Computed values

[GGA-PBEsol] ordered In0.5Al0.125Ga0.375P0.5As0.5 in #1: ρ_calc = 4.847 g cm⁻³, average nearest-neighbour interatomic distance = 2.444 Å, cell parameter a = 7.074 Å, lattice parameter b = 7.075 Å, lattice constant c = 8.139 Å, mean nearest-neighbour (NN) distance of gallium for a coordination number of 4 = 2.429 Å
[GGA-PBE] Sr2LaRuO6 in #148, Ca substituting for La (Ca_La), substitution level 1/4 (remark: not the ground state): largest local magnetic moment (spin contribution) = 1.735 μ_B
[DFT-LDA] LaMnAs in P4/nmm, (100) surface, 10.0 Å film: net spin moment = 0.53 μB/atom
[SevenNet-l3i5+D3(BJ) (machine-learned potential)] ordered Bi2Se0.5S2.5 in #6: formation energy per atom = -0.46 eV/atom
[PBE+D3(BJ)] InBr3 in #12, 2D slab, 2L (remark: doubtful): hole effective mass mh* harmonically averaged over directions = 2.377 m_e
[GGA-PBE] ordered In0.5Ga0.5N in #115: highest Γ-point phonon frequency of the simulation cell = 592.5 cm^-1, mixing energy relative to GaN and InN in the F-43m structure = 46.15 meV atom⁻¹
[EAM (force field)] Fe2CoPd in P4/mmm: polycrystalline shear modulus in the Voigt-Reuss-Hill approximation = 40.70 GPa, E_Hill = 112.6 GPa, elastic stiffness constant C11 = 224.3 GPa, elastic stiffness constant C12 = 126.0 GPa, elastic stiffness constant C13 = 158.6 GPa, elastic stiffness constant C33 = 155.8 GPa
[PET-OMAD-S (machine-learned potential)] Si2CGe in #160, neutral Ge self-interstitial (Ge_i), vs. pure elements, 28 atoms/cell: formation energy = 2.09 eV
[PET-MAD-S 1.6 (machine-learned potential)] (110)-oriented Ba2AgSb surface in #225, 11.8 Å thick film: γ_surf = 0.49 J m⁻²
[GGA-PBEsol] InAlSb2 in R3m, (11-20) surface, 6.7 Å film: ionization potential (IP) = 4.79 eV
[GGA-PBE] Zn2GeSiN4 in Pc, neutral Si-on-Ge antisite, 32-atom cell, from the pure elements: formation energy = -2.28 eV
[GGA-PBEsol] (010)-oriented Cd2HgSTe2 surface in #44, 8.9 Å thick film: γ_surf = 0.24 J m⁻²
[GGA-PBEsol] (010)-oriented Ta3Mo2 surface in #69, 4.6 Å thick film: vacuum work function = 4.69 eV
[r2SCAN+rVV10] WSeTe in #160, 2D slab, 3L (remark: doubtful): electron affinity χ = 5.39 eV
[GGA-PBE] alumotantite (AlTaO4), (010) facet, 11.3 Å thick film (remark: doubtful: it includes the strain energy of another functional's geometry): γ_surf = 1.14 J m⁻²
[DFT-LDA] scheelite-type CaZnF4 (remark: doubtful: it includes the strain energy of another functional's geometry): formation energy per atom = -3.35 eV/atom
[PET-OMat-S (machine-learned potential)] Ti4Fe8Sn3C in #221: V/N = 12.9 Å³/atom
[GGA-PBE] InGaSe2, sheet (remark: doubtful): electron affinity χ = 4.57 eV
[GGA-PBE] Si2N2O in #36: cell parameter a = 8.963 Å, lattice parameter b = 5.549 Å, lattice constant c = 4.897 Å; vs measured: a = 8.871, b = 5.491, c = 4.85 Å (diffraction, on the paper's own axes)
[GGA-PBE] CuSe2 in Pa-3, (001) surface, 12.1 Å film: vacuum work function = 4.93 eV
[DFT-LDA] AlBP2 in #12: mean density of states in a window of roughly ±0.4 eV centred on EF = 0.067 states/eV per atom
[revPBE] AuCuSn8 in C222: mean density of states in a window of roughly ±0.2 eV centred on EF = 0.435 states/eV per atom
[r²SCAN] Zn2Cd2S2SeTe in Pm: hole effective mass mh* harmonically averaged over directions = 0.315 m_e, mixing energy relative to Cd4S2SeTe and Zn4S2SeTe in the Pm structure = 16.16 meV atom⁻¹
[vdW-DF-cx] Cs3ScV2O8 in #164, neutral O vacancy defect (Va_O) (4-fold site), supercell of 28 atoms: calculated largest Eg near the Fermi energy = 2.648 eV, calculated E_LUMO − E_HOMO = 0.337 eV